First-principles data

hexagonal cesium magnesium tribromide in P63/mmc, No. 194 by r²SCAN+rVV10 -> electron effective mass m* 0.32 m_0
Zn$_5$Au$_{12}$Cu$_2$ in C2/m, #12 by r2SCAN -> avg. Bader charge (Cu) 0.35 e, avg. Bader charge (Au) -0.34 e, avg. Bader charge (Zn) 0.67 e
HgNaKTe$_2$ in I$\bar{4}$m2, #119 by r²SCAN+rVV10 shifted to the HSE06 gap -> calculated absorption threshold measured from the band-gap energy 0.04 eV, direct absorption onset at α = 10 μm⁻¹ 2.01 eV, direct absorption coefficient at 589 nm 13 per μm, maximum theoretical PV efficiency for a 0.5-micrometer-thick absorber (direct absorption only) 27.5 %
V4CuAuC2 in P-6m2 by r2SCAN -> unscreened Drude plasma frequency ħω_p 4.00 eV, smallest principal value of unscreened ħω_p 3.81 eV, lowest plasmon energy ħω_pl 12.39 eV, plasmonic quality factor −ε$_1$/ε$_2$ at 633 nm 0.06, percentage of solar radiation absorbed by an opaque slab 40 %, VLT (10 nm film) 18 %
anti-CdCl2-type cesium monoxide by r²SCAN+rVV10 -> ΔE$_f$ -1.20 eV per atom [observed: formation enthalpy = -345.9 kJ/mol (298 K, thermochemical tables)]
C$_{12}$H$_{17}$NO$_3$S in P$\bar{1}$, #2 by r²SCAN+rVV10 shifted to the HSE06 gap -> direct absorption onset at α = 1 μm⁻¹ 4.96 eV, calculated absorption threshold measured from the band-gap energy 0.03 eV, direct absorption onset at α = 10 μm⁻¹ 5.68 eV, direct absorption coefficient at 589 nm 0.00 per μm, maximum theoretical PV efficiency for a 0.5-micrometer-thick absorber (direct absorption only) 0.0 %
MgIn2 in Immm by r2SCAN (remark: metallic, and in good metals electrons carry most of the heat) -> B/G ratio 3.73, longitudinal wave speed c$_L$ 3.28 km s⁻¹, v$_t$ 1.46 km s⁻¹, Debye-averaged speed of sound 1.64 km s⁻¹, Debye temperature T$_D$ 170 K, minimal lattice thermal conductivity (k$_{min}$) 0.41 W/mK
Rb3Lu(BO3)2 in P-3m1 by r2SCAN -> E(VB) − E(VB−1) 0.18 eV
MgAg4 in I4/m by r2SCAN (remark: metallic, and in good metals electrons carry most of the heat) -> κ$_{el}$ at 300 K from the Wiedemann–Franz relation 250 W/mK, B/G ratio 3.08, longitudinal wave speed c$_L$ 3.88 km s⁻¹, v$_t$ 1.85 km s⁻¹, Debye-averaged speed of sound 2.08 km s⁻¹, Debye temperature T$_D$ 239 K, minimal lattice thermal conductivity (k$_{min}$) 0.63 W/mK
monoclinic NaCo3(HAsO4)2(AsO4) in C2/c by r²SCAN+U -> energy above hull (E$_{hull}$) 0.0 meV per atom, calculated density 4.41 g cm⁻³
TaW3Mo8 in Cmmm by r2SCAN -> N(E$_F$) including spin-orbit coupling 0.45 per eV per atom
Sr5B4TeO14 in P4/mnc by r2SCAN -> main component V$_{zz}$ of the EFG tensor at B 2.68 ×10²¹ V/m², EFG asymmetry parameter η at the B site 0.58, absolute value of the nuclear quadrupole coupling constant of boron 2.63 MHz, highest B NQR frequency 1.39 MHz, main component V$_{zz}$ of the EFG tensor at Te -26.8 ×10²¹ V/m², EFG asymmetry parameter η at the Te site 0.00
PdNiLiF$_6$ in P4$_2$nm, #102 by HSE06 -> calculated smallest direct band-gap energy E$_g$,dir 2.63 eV
Ta$_2$Te$_3$Se in P$\bar{6}$m2, #187 by r²SCAN+rVV10 -> 5d orbital population per Ta atom (occupied states) 4.0, tantalum 5d band centre (filled states only, Fermi level at zero) -2.53 eV, 5s orbital population per Te atom (occupied states) 1.8, tellurium 5s band centre (filled states only, Fermi level at zero) -11.16 eV, 5p orbital population per Te atom (occupied states) 4.2, tellurium 5p band centre (filled states only, Fermi level at zero) -2.84 eV
Zr5Pd in Cmmm by r2SCAN -> avg. Bader charge (Zr) 0.38 e, avg. Bader charge (Pd) -1.88 e
GaAg$_4$Ca$_5$ in P4/mmm, #123 by r2SCAN -> bandwidth of hyperbolic dispersion 0.00 eV, ⟨ε$_2$^inter⟩ (800–2500 nm) 18